lead titanium tin oxide (Pb3Ti2SnO9) (P4/mmm) was studied in optB88-vdW, where its mean atomic volume equals 13.1 Å³/atom. In2SbBi (R3m) (+0.8% biaxial strain in the (0001) plane) was studied in DFT-PBEsol, where its mean atomic volume equals 36.6 Å³/atom. Within LAK, the K-Tl-Bi compound KTl2Bi (Fm-3m) is found to have a mean atomic volume of 36.7 Å³/atom. Within DFT (LDA), A15 Nb3Ge is found to have a mean atomic volume of 16.2 Å³/atom. When it is measured, the volume is 17.25 Å³/atom (diffraction). Within DFT-r2SCAN, sodium silver oxide (NaAgO) (Pnma) (at 8 GPa) is found to have a mean atomic volume of 12.8 Å³/atom. As measured, NaAgO (I-4m2) at ambient pressure has a volume of 17.37 Å³/atom (diffraction). SnSi7 (P-43m) was studied in DFT-PBE, where its mean atomic volume equals 22.1 Å³/atom. the Co-Ni-Al compound Co2Ni2Al3 (R-3m) (+2.4% biaxial strain in the (0001) plane) was studied in DFT-PBEsol, where its mean atomic volume equals 12.4 Å³/atom. lithium gold fluoride (LiAuF6) (R-3) (-1.6% biaxial strain in the (0001) plane) was studied in SevenNet-0 (machine-learned potential), where its mean atomic volume equals 13.2 Å³/atom. lithium palladium oxide (Li2PdO2) (Immm) (-0.75% uniaxial strain along [010]) was studied in r2SCAN+rVV10, where its mean atomic volume equals 10.2 Å³/atom. As measured, unstrained Li2PdO2 (Immm) has a volume of 10.41 Å³/atom (diffraction). yttrium scandium indium nitride (YSc2In2N5) (Amm2) was studied in PET-OMAD-S (machine-learned potential), where its mean atomic volume equals 12.4 Å³/atom. indium gallium nitride (In3GaN4) (Cm) was studied in DFT-PBE, where its mean atomic volume equals 15.3 Å³/atom. Within DFT-PBEsol, ζ-Ta4C3 (R-3m) is found to have a mean atomic volume of 12.1 Å³/atom. Hf4CP4 (I4/mmm) was studied in DFT-PBE, where its mean atomic volume equals 23.7 Å³/atom. InTe (P63/mmc) was studied in r2SCAN+rVV10, where its mean atomic volume equals 36.1 Å³/atom. Experiment gives InTe (Fm-3m) a volume of 29.22 Å³/atom (diffraction). Al3SbAs2 (P3m1) was studied in DFT (LDA), where its mean atomic volume equals 24.3 Å³/atom. Si5CGe4 (Imm2) was studied in MACE-MPA-0 (machine-learned potential), where its mean atomic volume equals 19.2 Å³/atom. Within AM05, hafnium titanium oxide (HfTi3O8) (Immm) is found to have a mean atomic volume of 10.9 Å³/atom. manganese oxide (Mn3O4) (F-43m) was studied in DFT-PBE, where its mean atomic volume equals 11.1 Å³/atom. In experiments on Mn3O4 (I41/amd), the volume is 11.22 Å³/atom (diffraction). copper indium aluminum oxide (Cu4In3AlO8) (P2/m) was studied in DFT-r2SCAN, where its mean atomic volume equals 12.8 Å³/atom. the Ti-Mo-Co compound TiMoCo4 (F-43m) was studied in DFT-PBEsol, where its mean atomic volume equals 11.7 Å³/atom. La4YLuO9 (Cm) was studied in DFT-PBEsol, where its mean atomic volume equals 15.0 Å³/atom. Ti3Co3GeSi2 (P-6) was studied in MACE-MPA-0 (machine-learned potential), where its mean atomic volume equals 13.2 Å³/atom. the Ca-In compound Ca2In (Pnma) (-1% biaxial strain in the (001) plane) was studied in DFT-PBEsol, where its mean atomic volume equals 30.4 Å³/atom. Experiment gives unstrained Ca2In (Pnma) a volume of 32.53 Å³/atom (diffraction). Within DFT-r2SCAN, NaCl-type GaN is found to have a mean atomic volume of 9.4 Å³/atom. When GaN (P63mc) is measured, the volume is 11.52 Å³/atom (diffraction). Within DFT-PBE, strontium zirconium titanium oxide (Sr2ZrTiO6) (I4/m) (+1.5% biaxial strain in the (001) plane) is found to have a mean atomic volume of 13.5 Å³/atom. Within rigid-ion Morse (force field), BaCu2O2 (I41/amd) (-4.5% biaxial strain in the (100) plane) is found to have a mean atomic volume of 15.1 Å³/atom. In experiments on unstrained BaCu2O2 (I41/amd), the volume is 16.48 Å³/atom (diffraction). magnesium zinc oxide (Mg2Zn3O5) (R3m) was studied in DFT-PBE, where its mean atomic volume equals 12.3 Å³/atom. GdNi (Cmcm) was studied in MACE-MPA-0 (machine-learned potential), where its mean atomic volume equals 20.7 Å³/atom. As measured, it has a volume of 20.62 Å³/atom (diffraction). Hf3Nb3Al2C4 (P3m1) (at 4 GPa) was studied in DFT-r2SCAN, where its mean atomic volume equals 14.0 Å³/atom. willemite-II Si3N4 was studied in WC, where its mean atomic volume equals 9.7 Å³/atom. Experiment gives Si3N4 (P63/m) a volume of 10.40 Å³/atom (295 K, diffraction). titanium tin platinum sulfide (TiSnPt2S8) (C2/m) (+1.2% biaxial strain in the (001) plane) was studied in MACE-MPA-0 (machine-learned potential), where its mean atomic volume equals 21.7 Å³/atom. HfCo6Ge3Si3 (P-6m2) (+1.5% uniaxial strain along [11-20]) was studied in DFT-PBEsol, where its mean atomic volume equals 12.4 Å³/atom.